DFT results

compound & symmetry & system & lab value & functional & remark & defect formation energy [eV] \\
\hline
Ba2O6TiZr & No. 25 & neutral oxygen interstitial, 40-atom host supercell, chemical potentials taken from the elemental phases & - & GGA-PBE & doubtful: it includes the strain energy of another functional's geometry & 1.52 \\
MoS4Zr & No. 187 & neutral antisite zirconium on the molybdenum sublattice, 24-atom host supercell, chemical potentials taken from the elemental phases & - & GGA-PBE & doubtful: it includes the strain energy of another functional's geometry & -1.21 \\
CdHgS4Zn2 & No. 156 & neutral zinc monovacancy (site 1 of 2), referenced to the elemental phases, 32 atoms per supercell, biaxial ε∥ = +2.4% in (0001) & - & MACE-MPA-0 (machine-learned potential) & - & 3.04 \\
ordered AlSe0.5S0.5 & - & neutral aluminum monovacancy (next to 1 Al and 3 S) in a sheet, 36-atom host supercell, chemical potentials taken from the elemental phases & - & GGA-PBEsol & - & 2.47 \\
Cs3RbCl4 & Cmmm & neutral Rb-on-Cs antisite (site 2 of 2), 32-atom cell, from the pure elements & - & GGA-PBE & - & 0.09 \\
SrLaGaO4 & I4mm & neutral Sr-on-La antisite, 35-atom cell, from the pure elements & - & GGA-PBEsol & - & 3.45 \\
Hf2O8TiZr & No. 6 & neutral oxygen monovacancy (next to 1 Hf and 2 Zr), 24-atom host supercell, chemical potentials taken from the elemental phases & - & RPBE & doubtful: it includes the strain energy of another functional's geometry & 5.24 \\
BaCaTi2O6 & Amm2 & neutral O vacancy (3-fold site), 30-atom cell, from the pure elements & - & SCAN & doubtful: it includes the strain energy of another functional's geometry & 5.50 \\
N2ScY & No. 8 & neutral antisite scandium on the yttrium sublattice (site 3 of 3), 36-atom host supercell, chemical potentials taken from the elemental phases & - & DFT-LDA & doubtful: it includes the strain energy of another functional's geometry & -0.26 \\
B5NP4 & No. 8 & neutral boron monovacancy (site 3 of 5), 30-atom host supercell, chemical potentials taken from the elemental phases & - & PET-OMat-S (machine-learned potential) & - & 1.52 \\
Hf2Zr2CN2 & R3m & neutral Hf vacancy (6-fold site), 28-atom cell, from the pure elements & - & GGA-PBEsol & - & 5.77 \\
ordered Hf0.75Ti0.25N & No. 221 & neutral titanium monovacancy, 32-atom host supercell, chemical potentials taken from the elemental phases & - & SCAN & doubtful & 1.66 \\
Ge2SiN4 & Imma & neutral Ge vacancy (4-fold site), 28-atom cell, from the pure elements & - & LAK & doubtful: it includes the strain energy of another functional's geometry & 7.46 \\
Co3Ni2Si10 & No. 12 & neutral silicon monovacancy (site 1 of 5), 45-atom host supercell, chemical potentials taken from the elemental phases & - & PET-MAD-S 1.6 (machine-learned potential) & - & 2.29 \\
IrLaSi3 & No. 107 & neutral silicon monovacancy (4-fold site), 25-atom host supercell, chemical potentials taken from the elemental phases & - & GGA-PBEsol & - & 2.47 \\
TiTaNb2C4 & P4mm & neutral Ti vacancy, 32-atom cell, from the pure elements & - & r²SCAN & - & 5.99 \\
Ge2CO2 & I-4m2 & neutral Ge vacancy, 25-atom cell, from the pure elements & - & DFT-LDA & doubtful: it includes the strain energy of another functional's geometry & 8.79 \\
ordered Cd0.5Hg0.5Te & No. 160 & neutral antisite cadmium on the mercury sublattice, 28-atom host supercell, chemical potentials taken from the elemental phases & - & GGA-PBEsol & - & -0.45 \\
MgTaNbO6 & P42nm & neutral Nb-on-Ta antisite, 36-atom cell, from the pure elements & - & PET-OMat-S (machine-learned potential) & - & 1.11 \\
antifluorite dirhodium phosphide & - & neutral phosphorus monovacancy, supercell size: 24 atoms, chemical potential limit: Rh-rich & - & GGA-PBE & - & 2.74 \\
ordered Hf0.5Ti0.5Se2 & No. 164 & neutral hydrogen interstitial, 24-atom host supercell, chemical potentials taken from the elemental phases & - & PET-OMat-S (machine-learned potential) & doubtful: it includes the strain energy of another functional's geometry & 0.57 \\
AlGaInSb3 & No. 1 & neutral indium monovacancy (site 2 of 2), 24-atom host supercell, chemical potentials taken from the elemental phases & - & GGA-PBEsol & - & 1.94 \\
zinc-blende InSb & F-43m & neutral Sb-on-In antisite, 32-atom cell, Sb-rich & - & GGA-PBE & - & 0.99 \\
Pd & Fm-3m & neutral Pd vacancy, 27-atom cell, from the pure elements & Pd (Fm-3m): vacancy formation energy 1.85 eV (by positron annihilation) & SevenNet-l3i5 (machine-learned potential) & - & 1.00 \\